We ran DFT (PBEsol) on a thin film exposing the (101) face of Mn2 Ta1 Ti3 (about 11 Å thick (on the ordered crystal's own axes)) and found that its lattice constant a is 2.961 Å, its lattice constant b is 10.13 Å, its mean distance to the nearest neighbour is 2.511 Å and its height between the outermost atoms is 10.32 Å.

When a Re-on-Mn substitution (Re_Mn) in Mn1 Nb1 Ru2 (#123) (1 in 8) is calculated with DFT (PBEsol), the lattice constant a is 4.188 Å, the lattice constant c is 3.259 Å, the mean distance from the doped site to its 8 nearest neighbours is 2.700 Å and the change in volume per atom is 0.366 %.

We ran r2SCAN meta-GGA on Ca3 Mg1 O4 (#65) and found that its lattice constant a is 6.602 Å, its lattice constant b is 9.329 Å and its lattice constant c is 3.302 Å.

We ran r2SCAN meta-GGA on a Cr-on-Al substitution (Cr_Al) in γ′-Pt3Al (1 in 8) and found that its lattice constant a is 3.893 Å, its mean distance from the doped site to its 12 nearest neighbours is 2.757 Å and its change in volume per atom is 0.178 %.

When TiVInC (P-3m1) is calculated with r2SCAN meta-GGA, the lattice constant a is 3.080 Å and the lattice constant c is 13.77 Å.

We ran r2SCAN meta-GGA on a Fe-on-Pt substitution (Fe_Pt) in In1 Mg1 Pt2 (#123) (1 in 16) and found that its lattice constant a is 4.189 Å, its lattice constant c is 3.757 Å, its mean distance from the doped site to its 12 nearest neighbours is 2.850 Å and its change in volume per atom is -0.150 %.

Measurements on Hf2TlC (P63/mmc) find a = 3.32, c = 14.63 Å (Cr2AlC type (H-phase)) and a density of 13.65 g/cm³ (M2AX (211 MAX phase), theoretical density from lattice parameters). When Hf2TlC MAX phase is calculated with r2SCAN meta-GGA, the lattice constant a is 3.333 Å, the lattice constant c is 14.76 Å, the density is 13.40 g/cm³, the mean distance to the nearest neighbour is 2.489 Å and the shortest distance between two atoms is 2.271 Å.

We ran HSE06 hybrid DFT on Ni substituting for N in CN (Pnnm) (1 in 24) and found that its lattice constant a is 3.895 Å, its lattice constant b is 5.363 Å, its lattice constant c is 2.374 Å, its mean distance from the doped site to its 3 nearest neighbours is 1.829 Å and its change in volume per atom is 2.227 %.

We ran r2SCAN meta-GGA on a C-on-N substitution (C_N) (next to 3 Cr and 3 Nb) in Cr2 Mo1 N4 Nb1 (#156) (1 in 16) and found that its lattice constant a is 2.803 Å, its lattice constant c is 10.88 Å, its mean distance from the doped site to its 6 nearest neighbours is 2.133 Å and its change in volume per atom is 0.273 %.

When Sn2TeS6 (P-31m) is calculated with HSE06+D3, the lattice constant a is 6.399 Å, the lattice constant c is 6.101 Å, the density is 4.279 g/cm³, the mean distance to the nearest neighbour is 2.571 Å and the mean spacing of the layers is 6.101 Å.

When a Na-on-Ca substitution (Na_Ca) in Ca1 Ge1 Pt1 (#198) (1 in 8) is calculated with DFT (PBEsol), the lattice constant a is 6.438 Å, the mean distance from the doped site to its 20 nearest neighbours is 3.610 Å and the change in volume per atom is 0.289 %.

We ran r²SCAN+D3(BJ) on a Te-on-I substitution (Te_I) in Br2 I1 Zr1 (#40) (1 in 8) (remark: doubtful: the cells may differ in a second way, such as a distortion that only some of them made, so their differences needn't come from the stated change) and found that its lattice constant a is 6.336 Å and its change in volume per atom is 0.000 %.

In the lab, AlN (P63mc) shows a = 3.111, c = 4.98 Å. When aluminum nitride is calculated with HSE06 hybrid DFT, the lattice constant a is 3.105 Å and the lattice constant c is 4.968 Å.

When a P-on-O substitution (P_O) (site 8 of 8) in Hf1 Nb1 O8 Ti2 (#25) (1 in 16) is calculated with r2SCAN meta-GGA, the lattice constant a is 3.900 Å, the lattice constant b is 3.843 Å, the lattice constant c is 10.20 Å, the mean distance from the doped site to its 3 nearest neighbours is 2.430 Å and the change in volume per atom is 1.815 %.

When an In-on-Zn substitution (In_Zn) in Cu2 Zn1 Zr2 (#127) (1 in 6) is calculated with r2SCAN meta-GGA, the lattice constant a is 6.925 Å, the lattice constant c is 3.563 Å, the mean distance from the doped site to its 4 nearest neighbours is 2.764 Å and the change in volume per atom is 1.081 %.

In the lab, MnB (Cmcm) shows a = 3.01, b = 7.639, c = 2.942 Å (single crystal, single-crystal X-ray diffraction, on the paper's own axes). We ran r2SCAN meta-GGA on CrB-type manganese monoboride and found that its lattice constant a is 2.972 Å, its lattice constant b is 7.623 Å and its lattice constant c is 2.945 Å.

We ran rVV10 on a Sb-on-Te substitution (Sb_Te) in N1 Pu1 Te1 (#129) (12.5% Sb) and found that its lattice constant a is 3.990 Å, its lattice constant c is 7.710 Å, its mean distance from the doped site to its 18 nearest neighbours is 3.655 Å and its change in volume per atom is 0.171 %.

We ran r2SCAN meta-GGA on wolframite-type NiMoO4 (P2/c) (remark: not the ground state) and found that its lattice constant a is 4.571 Å, its lattice constant b is 5.667 Å, its lattice constant c is 4.858 Å and its β of the conventional cell is 90.89 °.

When an As-on-Si substitution (As_Si) in Ir1 Si1 Ta1 (#216) (1 in 16) is calculated with r2SCAN meta-GGA, the lattice constant a is 5.921 Å, the mean distance from the doped site to its 4 nearest neighbours is 2.589 Å and the change in volume per atom is 0.178 %.

We ran r2SCAN meta-GGA on a Ba-on-Sr substitution (Ba_Sr) in B1 Pd6 Si1 Sr2 (#166) (1 in 8) and found that its lattice constant a is 5.940 Å, its lattice constant c is 17.88 Å, its mean distance from the doped site to its 22 nearest neighbours is 3.557 Å and its change in volume per atom is 0.668 %.

When In2 Sb2 Se3 Te3 (#1) is calculated with rVV10, the lattice constant a is 4.209 Å, the lattice constant b is 7.325 Å, the lattice constant c is 10.13 Å, the density is 5.988 g/cm³, the mean distance to the nearest neighbour is 2.898 Å and the mean spacing of the layers is 9.830 Å.

We ran DFT (PBEsol) on Mn1 Pt6 Y1 (#123) and found that its lattice constant a is 3.971 Å and its lattice constant c is 7.958 Å.

When Co2 Se3 Ti1 (#11) is calculated with r²SCAN+rVV10, the lattice constant a is 7.078 Å, the lattice constant b is 3.521 Å and the lattice constant c is 9.681 Å.

When an In-on-Mg substitution (In_Mg) in Ca1 Ir1 Mg2 (#63) (1 in 16) is calculated with r2SCAN meta-GGA, the lattice constant a is 4.250 Å, the lattice constant b is 10.36 Å, the lattice constant c is 8.017 Å, the mean distance from the doped site to its 12 nearest neighbours is 3.143 Å and the change in volume per atom is 0.150 %.

When Ga2O3 (C2/m) is measured, a = 4.982, c = 13.433 Å (298 K, on the paper's own axes). When monoclinic gallium(III) oxide is calculated with r2SCAN meta-GGA, the lattice constant a is 12.26 Å, the lattice constant b is 3.039 Å, the lattice constant c is 5.808 Å and the β of the conventional cell is 103.8 °.

When Ge1 Ni2 P1 Y1 (#107) is calculated with r2SCAN meta-GGA, the lattice constant a is 3.934 Å and the lattice constant c is 9.612 Å.

When a Ge-on-Ga substitution (Ge_Ga) (site 2 of 2) in defect chalcopyrite manganese gallium selenide (25% Ge) is calculated with r2SCAN meta-GGA, the lattice constant a is 5.677 Å, the lattice constant c is 11.06 Å, the mean distance from the doped site to its 4 nearest neighbours is 2.534 Å and the change in volume per atom is 1.077 %.

We ran r²SCAN+rVV10 on Bi12 Ge3 Si2 Te19 (#157) (far pair) and found that its lattice constant a is 7.504 Å and its lattice constant c is 24.05 Å.

When a (10-10) film of FePt2 (about 13 Å thick) is calculated with DFT (PBEsol), the lattice constant a is 2.720 Å, the lattice constant b is 7.332 Å, the mean distance to the nearest neighbour is 2.586 Å and the height between the outermost atoms is 10.87 Å.

We ran r2SCAN meta-GGA on a P-on-S substitution (P_S) in Cu1 F1 S1 Sr1 (#129) (1 in 8) and found that its lattice constant a is 3.938 Å, its lattice constant c is 8.710 Å, its mean distance from the doped site to its 4 nearest neighbours is 2.304 Å and its change in volume per atom is 0.692 %.

We ran HSE06 hybrid DFT on Sr2Bi2O2S3 (C2/m) and found that its lattice constant a is 13.14 Å, its lattice constant b is 3.975 Å, its lattice constant c is 9.561 Å, its density is 5.818 g/cm³, its mean distance to the nearest neighbour is 2.393 Å and its β of the conventional cell is 124.5 °.

We ran r2SCAN meta-GGA on Ba5 Mg4 Sr1 (#123) and found that its lattice constant a is 4.386 Å and its lattice constant c is 23.94 Å.